{"compound": "Cs2AuInBr6", "space_group": "No. 225", "method": "AM05", "calculated band gap [eV]": 0.00}
{"compound": "niobium phosphide (NbP)", "space_group": "No. 109", "method": "PET-OMat-S (machine-learned potential)", "volume [Å³ per atom]": 16.2}
{"compound": "Mo", "space_group": "Im-3m", "system": "at 20 GPa", "method": "PBE", "density of states within about 0.2 eV of the Fermi level [states/eV per atom]": 0.615, "mean Fermi velocity [10⁵ m/s]": 8.287}
{"compound": "Hf3Si3N8", "space_group": "No. 174", "method": "r²SCAN", "remark": "doubtful", "hole mass (harmonic mean over directions) [m_e]": 3.367}
{"compound": "EuSrNF", "space_group": "No. 160", "method": "PBEsol", "remark": "doubtful", "density of states within about 0.2 eV of the Fermi level [states/eV per atom]": 0.644, "spin polarisation near the Fermi level [%]": 85.54}
{"compound": "TaWP2Cl2", "space_group": "No. 187", "method": "PBE+D3(BJ)", "volume [Å³ per atom]": 17.3}
{"compound": "In2GaSb2As", "space_group": "No. 44", "method": "r²SCAN", "remark": "without LO-TO splitting", "top optical phonon [cm⁻¹]": 219}
{"compound": "InSc3O6", "space_group": "Cm", "system": "+3.6% biaxial strain in the (010) plane", "method": "PBE", "remark": "doubtful", "hole mass (harmonic mean over directions) [m_e]": 3.407}
{"compound": "Ga5InN6", "space_group": "No. 156", "method": "GFN1-xTB (tight binding)", "volume [Å³ per atom]": 13.6}
{"compound": "MgCdS2", "space_group": "No. 156", "system": "at 2 GPa", "method": "SevenNet-l3i5 (machine-learned potential)", "volume [Å³ per atom]": 23.8}
{"compound": "TbAl4", "space_group": "No. 74", "system": "-2% biaxial strain in the (001) plane", "method": "PBEsol", "net moment [μB per atom]": 1.15}
{"compound": "lead metaniobate (PbNb2O6)", "space_group": "No. 146", "system": "+1% biaxial strain in the (0001) plane", "measured": "unstrained PbNb2O6 (R3m): volume 13.62 Å³/atom (diffraction)", "method": "r²SCAN", "volume [Å³ per atom]": 14.2}
{"compound": "YMn2NbO6", "space_group": "No. 14", "method": "PBE+U", "lattice constant a [Å]": 5.485, "lattice constant b [Å]": 5.645, "lattice constant c [Å]": 9.730, "β of the conventional cell [°]": 124.0}
{"compound": "Hf3GeO8", "space_group": "Cmmm", "method": "PBEsol", "remark": "doubtful", "mean electron mass [electron masses]": 0.74}
{"compound": "In3GaTe2Se2", "space_group": "No. 22", "system": "+1.5% biaxial strain in the (100) plane", "method": "PBE", "energy relative to the unstrained cell [meV/atom]": 1.230, "mean in-plane stress, positive in tension [GPa]": 0.579}
{"compound": "SnGa4Se7", "space_group": "No. 7", "system": "-1% uniaxial strain along [001]", "method": "PBEsol", "energy relative to the unstrained cell [meV/atom]": 0.447, "uniaxial stress, positive in tension [GPa]": -0.472}
{"compound": "graphite (carbon)", "space_group": "No. 194", "system": "-2.4% biaxial strain in the (0001) plane", "method": "rev-vdW-DF2", "energy relative to the unstrained cell [meV/atom]": 42.00, "mean in-plane stress, positive in tension [GPa]": -33.80}
{"compound": "wurtzite gallium(III) nitride", "space_group": "No. 186", "measured": "band gap 3.39 eV (2H, direct)", "method": "B3LYP", "calculated smallest direct gap [eV]": 3.630}
{"compound": "CoPd2Si6", "space_group": "No. 164", "method": "PBEsol", "volume [Å³ per atom]": 14.6}
{"compound": "CaZnCl4", "system": "two-dimensional crystal", "method": "r2SCAN+D3(BJ)", "ionization potential [eV]": 8.33}
{"compound": "HgMgSeTe", "space_group": "No. 25", "method": "PBE0", "calculated smallest direct gap [eV]": 1.763}
{"compound": "ScYAl2N4", "space_group": "No. 111", "method": "PBEsol", "static permittivity": 11.6}
{"compound": "MoReSe4", "space_group": "Cm", "method": "LDA", "remark": "doubtful: it includes the strain energy of another functional's geometry", "energy of formation [eV per atom]": -0.44}
{"compound": "MoSTe", "space_group": "No. 160", "method": "PET-MAD-S 1.6+D3(BJ) (machine-learned potential)", "lowest optical phonon at the zone centre (negative if imaginary) [cm⁻¹]": 159.6}
{"compound": "Si2GeP4", "space_group": "No. 11", "method": "PBE", "energy of formation [eV per atom]": 0.13}
{"compound": "B1 hafnium mononitride", "method": "r²SCAN", "remark": "without LO-TO splitting", "top optical phonon [cm⁻¹]": 500}
{"compound": "CrVO4-type PVO4", "system": "no spin", "method": "LDA", "remark": "doubtful: it includes the strain energy of another functional's geometry", "energy relative to the ferromagnetic start [meV per V atom]": 141.7}
{"compound": "WMoSe4", "system": "two-dimensional crystal", "method": "HSEsol", "calculated band gap [eV]": 1.99}
{"compound": "SnSi3O8", "space_group": "No. 143", "system": "on the lattice of GeSi3O8", "method": "PBE", "mean electron mass [electron masses]": 0.72}
{"compound": "antifluorite Li2Te", "space_group": "Fm-3m", "method": "PBE", "mean electron mass [electron masses]": 0.36}
{"compound": "TaNbO5", "space_group": "No. 71", "system": "at 4.5 GPa", "method": "PBE", "lattice constant a [Å]": 3.832, "lattice constant b [Å]": 7.723, "lattice constant c [Å]": 13.06, "density [g/cm³]": 6.082, "mean distance to the nearest neighbour [Å]": 1.928, "shortest distance from O to its first shell of neighbours [Å]": 1.895}
{"compound": "Pb7S4Se3", "space_group": "No. 166", "system": "R-3m order with 43% unlike pairs", "method": "PET-OMat-S (machine-learned potential)", "energy of formation [eV per atom]": -0.56}